Computed values

PBEsol gives Cd2ZnS2Se (space group Imm2) (+3% uniaxial strain along [100]) a lattice constant a of 4.191 Å, a lattice constant b of 12.17 Å, a lattice constant c of 5.670 Å, a density of 4.975 g/cm³, a mean distance to the nearest neighbour of 2.416 Å and a shortest distance from Zn to its first shell of neighbours of 2.319 Å.
PBE+D3(BJ) gives HfZrSe4 (space group #164) a lattice constant a of 3.727 Å, a lattice constant c of 12.12 Å, a density of 6.673 g/cm³, a mean distance to the nearest neighbour of 2.676 Å, a shortest distance from Zr to its first shell of neighbours of 2.683 Å and a longest distance from Zr to its first shell of neighbours of 2.683 Å.
PBEsol gives ZrNbN2 (space group #123) (-3% equibiaxial strain in (001)) a lattice constant a of 3.057 Å, a lattice constant c of 4.508 Å, a density of 8.361 g/cm³, a mean distance to the nearest neighbour of 2.162 Å, a shortest distance from Nb to its first shell of neighbours of 2.162 Å and a longest distance from Nb to its first shell of neighbours of 2.254 Å.
r2SCAN predicts that AlIn3O6 (space group #148) has a lattice constant a of 5.304 Å, a lattice constant c of 28.84 Å, a density of 6.628 g/cm³ and a mean distance to the nearest neighbour of 2.031 Å.
PBE gives CaZrAg2Pb2 (space group #189) a lattice constant a of 7.352 Å, a lattice constant c of 9.359 Å, a density of 8.658 g/cm³, a mean distance to the nearest neighbour of 2.963 Å, a shortest distance from Pb to its first shell of neighbours of 2.863 Å and a longest distance from Pb to its first shell of neighbours of 3.290 Å.
r2SCAN gives LaBiAl2O6 (space group #155) (-1% equibiaxial strain in (0001)) a lattice constant a of 5.312 Å, a lattice constant c of 13.11 Å, a density of 7.743 g/cm³, a mean distance to the nearest neighbour of 2.001 Å, a shortest distance from Bi to its first shell of neighbours of 2.395 Å and a longest distance from Bi to its first shell of neighbours of 2.395 Å.
PBEsol gives Li2PbGeS4 (space group #82) a lattice constant a of 5.758 Å, a lattice constant c of 11.46 Å, a density of 3.689 g/cm³, a mean distance to the nearest neighbour of 2.371 Å, a shortest distance from Li to its first shell of neighbours of 2.432 Å and a longest distance from Li to its first shell of neighbours of 2.555 Å. As measured, Li2PbGeS4 (tetragonal, I-42m) has a density of 4.244 g/cm³ (173 K, calculated from X-ray cell).
PBE predicts that Ti3Nb2C2N3 (space group R3m) (+1.5% biaxial strain in the (0001) plane) has a lattice constant a of 3.116 Å, a lattice constant c of 37.46 Å, a density of 6.255 g/cm³, a mean distance to the nearest neighbour of 2.181 Å, a shortest distance from C to its first shell of neighbours of 2.164 Å and a longest distance from C to its first shell of neighbours of 2.199 Å.
PBE+U predicts that CaGd2Au7Si4 (space group #58) has a lattice constant a of 9.348 Å, a lattice constant b of 13.39 Å and a lattice constant c of 4.340 Å.
PBE gives Au2PbP2 (space group #63) a lattice constant a of 3.317 Å, a lattice constant b of 11.53 Å, a lattice constant c of 11.33 Å, a density of 10.16 g/cm³, a mean distance to the nearest neighbour of 2.424 Å and a shortest distance from P to its first shell of neighbours of 2.234 Å. In the lab, it shows a = 3.236, b = 11.371, c = 11.218 Å (diffraction, on the paper's own axes).
PBE gives Ti2Nb3N5 (space group R-3m) (+0.5% biaxial strain in the (11-20) plane) a lattice constant a of 3.070 Å, a lattice constant c of 38.31 Å, a density of 7.111 g/cm³, a mean distance to the nearest neighbour of 2.159 Å, a shortest distance from N to its first shell of neighbours of 2.118 Å and a longest distance from N to its first shell of neighbours of 2.226 Å.
rev-vdW-DF2 gives WZrSeTe3 (space group #156) (under uniaxial strain of -2.25% in the [1-100] direction) a lattice constant a of 3.602 Å, a lattice constant c of 13.85 Å, a density of 7.747 g/cm³, a mean distance to the nearest neighbour of 2.739 Å, a shortest distance from Te to its first shell of neighbours of 2.741 Å and a longest distance from Te to its first shell of neighbours of 2.943 Å.
PBEsol predicts that ZrMoN2 (space group P-3m1) (+1% biaxial strain in the (0001) plane) has a lattice constant a of 2.963 Å, a lattice constant c of 5.765 Å, a density of 8.154 g/cm³, a mean distance to the nearest neighbour of 2.214 Å, a shortest distance from N to its first shell of neighbours of 2.190 Å and a longest distance from N to its first shell of neighbours of 2.285 Å.
r2SCAN gives GaAl3N4 (space group #115) (-2.4% equibiaxial strain in (110)) a lattice constant a of 3.116 Å, a lattice constant c of 8.576 Å, a density of 4.127 g/cm³, a mean distance to the nearest neighbour of 1.883 Å, a shortest distance from Al to its first shell of neighbours of 1.873 Å and a longest distance from Al to its first shell of neighbours of 1.881 Å.
PBE predicts that V3Cr12Ni8B6 (space group Fm-3m) has a lattice constant a of 10.64 Å.
rVV10 predicts that GaN (gallium nitride) (space group #194) has a lattice constant a of 3.228 Å, a lattice constant c of 7.088 Å, a density of 4.347 g/cm³ and a mean distance to the nearest neighbour of 1.864 Å. In experiments on GaN (hexagonal, P63mc), the density is 6.109 g/cm³ (single crystal).